First-principles data

1. iron oxide (FeO) (#194), all spins aligned parallel: HSE06 hybrid DFT (remark: doubtful: the run may have ended in a false, metastable or unconverged electronic or spin state) magnetic moment 2.0 μB per atom
2. L12 Fe3Ga, 120-degree spin ordering: SOGGA magnetic moment 0.0 μB per atom
3. Cu4NiSi2S7 (C2), at 1.5 GPa: DFT (PBEsol) magnetic moment 0.1 μB per atom
4. Co3GaAl2In intermetallic (#12), -4.5% (001) biaxial strain: DFT-LDA magnetic moment 0.0 μB per atom
5. VMo2Se2Te4 (#156): HSE06 hybrid DFT magnetic moment 0.1 μB per atom
6. hexagonal Laves phase Mn2Co3Ge (#194), -0.5% (11-20) biaxial strain: DFT (PBEsol) magnetic moment 1.6 μB per atom
7. FeIr6Cu intermetallic (#123), [110] axis strained uniaxially by -2.4%: LAK magnetic moment 0.7 μB per atom
8. iron bromide (FeBr2) (#12), at the lattice parameters of MnBr2: r2SCAN+rVV10 magnetic moment 0.0 μB per atom; vs observed: unstrained FeBr2 (P-3m1): saturation moment per atom = 1.416 μB (in a saturating field, 4.2 K, magnetization above the metamagnetic transition at 3.15 T)
9. plutonium oxide (Pu2O3) (#164), +3.6% [11-20] uniaxial strain, lateral dimensions fixed: r2SCAN meta-GGA magnetic moment 2.0 μB per atom
10. barium tungsten copper oxide (Ba2WCuO6) (#139), +2% (001) biaxial strain: WC (remark: doubtful: the run may have ended in a false, metastable or unconverged electronic or spin state) magnetic moment 0.0 μB per atom
11. CaMnAsH (#129), 10 GPa: DFT (PBEsol) magnetic moment 0.4 μB per atom
12. nickel vanadium oxide (NiVO4) (#74), +2.4% equibiaxial strain in (001), other strain components zero: DFT (PBEsol) magnetic moment 0.0 μB per atom
13. L12 Fe3Ge, [001] axis strained uniaxially by -1%: r2SCAN meta-GGA magnetic moment 2.0 μB per atom; vs observed: unstrained Fe3Ge (Pm-3m): net moment = 1.65 μB/atom (by magnetisation measurements)
14. hexagonal Mn3Ge (P63/mmc), -0.75% uniaxial strain along [0001]: DFT (PBEsol) magnetic moment 1.1 μB per atom; vs observed: unstrained Mn3Ge (D0_22, I4/mmm): saturation moment per atom = 0.23 μB (298 K, composition Mn3.4Ge)
15. Sc4CoCu3 intermetallic (#123): PBEsol+SOC magnetic moment 0.0 μB per atom
16. CrAsSe4 (C2/m), spins up-up-down: r2SCAN+rVV10 magnetic moment 0.1 μB per atom